Computed values

- Sr2HfRuO6 [#87], (100) plane strained biaxially by +2%: LAK mean density of states in a window of roughly ±0.2 eV centred on E_F 0.136 states/eV per atom, spin polarisation of the electronic states near the Fermi level -100 %, largest single-site spin moment (m_max) 1.483 μB
- MnNi2Sb [#194]: r2SCAN mean density of states in a window of roughly ±0.2 eV centred on E_F 0.379 states/eV per atom, spin polarisation of the electronic states near the Fermi level 16.60 %, largest single-site spin moment (m_max) 3.951 μB
- Co4InBi [#187], 12 GPa: PBEsol mean density of states in a window of roughly ±0.2 eV centred on E_F 1.461 states/eV per atom, spin polarisation of the electronic states near the Fermi level -52.85 %, largest single-site spin moment (m_max) 0.901 μB
- SnIn2Se4, nanosheet: PBE mean density of states in a window of roughly ±0.2 eV centred on E_F 0.270 states/eV per atom
- Co3PdSi4 [#146], +1.5% [0001] uniaxial strain: PBE mean density of states in a window of roughly ±0.2 eV centred on E_F 0.442 states/eV per atom, E_strain 1.866 meV/atom, tension-positive uniaxial stress 3.398 GPa
- NiCu5 [#12], (001) plane strained biaxially by -2%: LDA mean density of states in a window of roughly ±0.2 eV centred on E_F 0.385 states/eV per atom, E_strain 11.25 meV/atom, ⟨σ_∥⟩ (tension positive) -8.460 GPa
- Pt3NiGe2Si2 [#6], +3.6% strain along [010], no Poisson relaxation: PBE mean density of states in a window of roughly ±0.2 eV centred on E_F 0.304 states/eV per atom, tension-positive uniaxial stress 7.101 GPa
- GaAlB2N4 [#156], 4 GPa: PBEsol mean density of states in a window of roughly ±0.2 eV centred on E_F 0.357 states/eV per atom
- hcp scandium [#194]: PBE mean density of states in a window of roughly ±0.2 eV centred on E_F 2.035 states/eV per atom, mean Fermi velocity ⟨v_F⟩ 2.241 10⁵ m/s
- Nb2MoReSeS7, nanosheet: PBEsol mean density of states in a window of roughly ±0.2 eV centred on E_F 0.330 states/eV per atom
- NbVSe4 [#187], in the unit cell of NbVS4: LDA mean density of states in a window of roughly ±0.2 eV centred on E_F 0.901 states/eV per atom, spin polarisation of the electronic states near the Fermi level -8.78 %, largest single-site spin moment (m_max) 0.312 μB
- SnCdSe2 [#123], -1.2% [001] uniaxial strain: PBEsol mean density of states in a window of roughly ±0.2 eV centred on E_F 0.199 states/eV per atom
- ScHf2Nb [#25], (001) plane strained biaxially by -2%: LDA mean density of states in a window of roughly ±0.2 eV centred on E_F 1.060 states/eV per atom, mean Fermi velocity ⟨v_F⟩ 2.730 10⁵ m/s
- MnFe3 [#10]: PBE mean density of states in a window of roughly ±0.2 eV centred on E_F 1.068 states/eV per atom, mean Fermi velocity ⟨v_F⟩ 2.616 10⁵ m/s, spin polarisation of the electronic states near the Fermi level 46.68 %, largest single-site spin moment (m_max) 2.172 μB
- rock-salt LaS [Fm-3m], at 1.5 GPa: AM05 mean density of states in a window of roughly ±0.2 eV centred on E_F 0.542 states/eV per atom, mean Fermi velocity ⟨v_F⟩ 7.246 10⁵ m/s
- fcc iridium [#225]: WC mean density of states in a window of roughly ±0.2 eV centred on E_F 0.903 states/eV per atom, mean Fermi velocity ⟨v_F⟩ 8.002 10⁵ m/s, G_VRH 237.6 GPa, Young's modulus E in the Hill approximation 589.7 GPa, C11 630.1 GPa, C12 254.5 GPa; vs expt.: shear modulus = 208 GPa (293 K), Young's modulus = 528 GPa (fcc), C11 = 580 GPa (single crystal, 300 K), C12 = 242 GPa (single crystal, 300 K)